{"compound": "Ti₂SrSi₂", "space_group": "P3̄m1, No. 164", "method": "DFT-PBE", "ΔEf [eV/atom]": -0.21}
{"compound": "Sn₂VS₃Se₃", "space_group": "P3m1, No. 156", "method": "PBE+D3(BJ)", "average volume per atom [Å^3/atom]": 22.0}
{"compound": "InPS4", "space_group": "I-4", "system": "+3% uniaxial strain along [100]", "method": "MACE-MPA-0 (machine-learned potential)", "strain energy [meV atom⁻¹]": 1.466, "uniaxial stress (+ tensile, − compressive) [GPa]": 0.606}
{"compound": "MgCo6Ge6", "space_group": "P6/mmm", "system": "+0.5% biaxial strain in the (10-10) plane", "method": "SevenNet-l3i5 (machine-learned potential)", "strain energy [meV atom⁻¹]": 0.618, "mean in-plane normal stress in the tension-positive convention [GPa]": 1.482}
{"compound": "Mn", "space_group": "Im3̄m, No. 229", "method": "DFT-PBE", "average volume per atom [Å^3/atom]": 11.0, "experiment": "Mn (I-43m): volume = 12.21 Å³/atom (298 K, diffraction)"}
{"compound": "Lu2ScAlO6", "space_group": "I4/m", "system": "at 6 GPa", "method": "DFT-r2SCAN", "(V − V0)/V0 [%]": -2.897}
{"compound": "La2CoVS6", "space_group": "P4/mmm", "method": "DFT-PBE", "D(E) averaged from about 0.2 eV below to about 0.2 eV above EF [states/eV per atom]": 0.661, "spin polarization ratio near the Fermi energy [%]": 81.81, "max. atomic spin moment ms [Bohr magnetons]": 1.167}
{"compound": "Al₃InSc₃N₇", "space_group": "I4mm, No. 107", "method": "SCAN", "calculated band gap [eV]": 0.63}
{"compound": "ordered Mg₀.₂Zn₀.₈O", "space_group": "R3m, No. 160", "system": "under biaxial strain of +4.5% in the (0001) plane", "method": "DFT (LDA)", "average electron effective mass [m_0]": 0.13}
{"compound": "MnPS₃", "space_group": "C2/m, No. 12", "method": "mBJ", "max. atomic spin moment ms [Bohr magnetons]": 4.361, "experiment": "ordered moment = 4.43 μB (monoclinic layered, antiferromagnetic, for Mn, neutron powder diffraction)"}
{"compound": "ordered In₀.₅Ga₀.₅As₀.₅Sb₀.₅", "space_group": "P3m1, No. 156", "method": "DFT-PBEsol", "average volume per atom [Å^3/atom]": 28.3}
{"compound": "AlB₂", "space_group": "P6/mmm, No. 191", "method": "DFT-PBEsol", "remark": "without LO-TO splitting", "ω_max(Γ) [cm⁻¹]": 991, "experiment": "highest zone-centre phonon = 980 cm⁻¹ (hexagonal AlB2-type, Raman scattering)"}
{"compound": "ZrSi2", "space_group": "Fddd", "method": "DFT-r2SCAN", "D(E) averaged from about 0.2 eV below to about 0.2 eV above EF [states/eV per atom]": 0.308, "relative energy E_rel (reference: Cmcm structure) [meV atom⁻¹]": 131.1}
{"compound": "NiAuSe₂", "space_group": "Amm2, No. 38", "system": "at 3 GPa", "method": "DFT-PBEsol", "a [angstrom]": 16.87, "cell parameter along the b axis [angstrom]": 3.761, "cell parameter along the c axis [angstrom]": 7.505, "ρ [g cm⁻³]": 8.652, "mean NN distance [angstrom]": 2.366, "shortest bond length from Se to its first coordination sphere [angstrom]": 2.300}
{"compound": "Cu₂CsCl₃", "space_group": "Cmcm, No. 63", "system": "under biaxial strain of +4.5% in the (001) plane", "method": "PBE0", "calculated band gap [eV]": 4.40, "experiment": "Cu2CsCl3 (Cmcm): optical gap = 4.33 eV (film, 90 K, optical absorption)"}
{"compound": "NbTa₃HfC₅", "space_group": "I4mm, No. 107", "method": "DFT-PBEsol", "ΔEf [eV/atom]": -0.74}